Calculated properties

Compound  Space group  System  Theory  Result  measured
wurtzite CdTe  -  -  HSE06@PBE  computed largest gap near E_F 1.355 eV; computed E_LUMO − E_HOMO 1.355 eV  CdTe (P63mc): band gap = 1.47 eV (film, UV-Vis absorption)
YBiSSe2  R3m, no. 160  ultrathin sheet, 1-layer-thick film  LDA  heat of formation -1.16 eV atom⁻¹  -
cubic perovskite CsCdF3  Pm-3m  Cu substituting for Cd, 1 in 8  PBEsol  lattice parameter a 4.426 Å; doped-site bond distance d_avg, averaged over the 6 nearest neighbours 2.096 Å; volumetric strain based on volume per atom -2.435 %  -
Ta4MoWC2N4  Cm, no. 8  -  SCAN  average DOS within approximately ±0.4 eV of the Fermi level 0.107 states/eV per atom  -
Ag2As2S3Se3  Cm, no. 8  -  PET-OMat-S (machine-learned potential)  G_VRH 4.42 GPa; Young's modulus (Voigt–Reuss–Hill average) 12.21 GPa; highest Γ-point phonon frequency of the simulation cell 347.1 cm⁻¹  -
GaTeCl  Pnnm, no. 58  ultrathin sheet, 2-layer  PBE+D4  computed bandgap 2.21 eV  -
HfZrSe2Te2  P-3m1, no. 164  substitutional Nb on the Hf site, on 1 of 4 sublattice sites  r2SCAN+D3(BJ)  substitutional energy 1.52 eV  -
Fe5Co2Pt2Ni  P4/mmm, no. 123  -  PBEsol  average DOS within approximately ±0.4 eV of the Fermi level 0.882 states/eV per atom; spin polarization near the Fermi level -48.79 %; largest on-site spin moment 2.747 μB  -
InAlSe3  R3c  (11-20) surface, 13.3 Å film  PW91  ionization potential (IP) 5.89 eV  -
CsK3Cl4  Pm-3m, no. 221  neutral K antisite on the Cs site, 32-atom simulation cell  PBE  average outward displacement of the defect's nearest neighbors -0.140 Å; largest displacement magnitude among host-lattice atoms 0.140 Å  -
Hf3ZrMoWN6  R3, no. 146  -  r2SCAN  lattice parameter a 5.216 Å; length of lattice vector c 17.34 Å  -
Ta2NbN3  P3, no. 143  substitutional Hf on the Nb site (3-fold site), on 1 of 6 sublattice sites  PBEsol  average DOS within approximately ±0.4 eV of the Fermi level 0.092 states/eV per atom  -